Simulation summary

K2Pb3I8 [C2/m] was studied in r2SCAN+rVV10, where its K 3p PDOS per atom integrated over occupied states equals 6.0, its VBM-referenced center of mass of the occupied K 3p partial DOS equals -12.94 eV, its Pb 6s PDOS per atom integrated over occupied states equals 2.0, its VBM-referenced center of mass of the occupied Pb 6s partial DOS equals -6.69 eV, its Pb 6p PDOS per atom integrated over occupied states equals 1.6 and its I 5p PDOS per atom integrated over occupied states equals 5.4. CoMn2Ti3(PO4)6 [P1] was studied in r2SCAN+U, where its volume magnetization μ0M equals 0.34 T. C18H22N2O10 [P-1] was studied in r2SCAN+rVV10, where its calculated band gap equals 2.39 eV. Within r2SCAN meta-GGA, HfMn [Fd-3m] is found to have a DOS at the Fermi level of 0.72 per eV per atom. Within r2SCAN meta-GGA, MgPd9Ga2 [P4/mmm] is found to have a 4d-projected local density of states at the Fermi level per eV per palladium atom of 0.95, a 4s-projected local density of states at the Fermi level per eV per gallium atom of 0.23 and a 4p-projected local density of states at the Fermi level per eV per gallium atom of 0.15. Within r2SCAN meta-GGA, La2SiO5 [C2/c] is found to have a main component Vzz of the EFG tensor at Si of -1.17 ×10²¹ V/m² and a silicon electric field gradient (EFG) asymmetry parameter of 0.80. weberite Na2MnCrF7 was studied in r2SCAN+U, where its basal-plane hole effective mass equals 32 mₑ. Within HSE06 hybrid DFT, Rb3Na2CeF9 [P-3m1] is found to have a calculated band gap of 3.26 eV. Within r2SCAN+rVV10, Ag2PdBr2Cl2 [Cmce] is found to have an electron DOS mass mde of 3.7 mₑ, an effective density of states at the conduction band edge at room temperature of 1.8e+20 cm⁻³, an energy of the next conduction band above the lowest one of 0.00 eV, a valence-band hole effective mass of 0.91 mₑ, a valence band DOS mass of 2.0 mₑ and a valence band effective density of states Nv at room temperature of 7.3e+19 cm⁻³. Within r2SCAN+rVV10, Cd(H2PO4)2·2H2O [P21/c] is found to have a Pugh's ratio B/G of 2.23, a longitudinal elastic wave velocity (vl) of 4.99 km s⁻¹, a transverse wave speed cT of 2.64 km s⁻¹, a Debye-averaged speed of sound of 2.95 km s⁻¹, a T_Debye of 416 K and a minimal lattice thermal conductivity (k_min) of 1.3 W m-1 K-1. MnIr3 [I4/mmm] was studied in r2SCAN meta-GGA, where its Drude plasma frequency equals 5.25 eV, its rms band velocity at the Fermi level equals 4.13 ×10⁵ m/s, its ρ0λ product equals 8.23 ×10⁻¹⁶ Ω m², its minimum unscreened plasma frequency equals 3.64 eV, its largest intraband plasma frequency equals 5.89 eV and its ρλ product along the best axis equals 6.74 ×10⁻¹⁶ Ω m². Within r2SCAN meta-GGA, CoBe [Pm-3m] is found to have a mean atomic volume of 8.5 Å3/atom. In the lab, CoBe (Pm-3m) shows a volume of 8.85 Å³/atom (diffraction).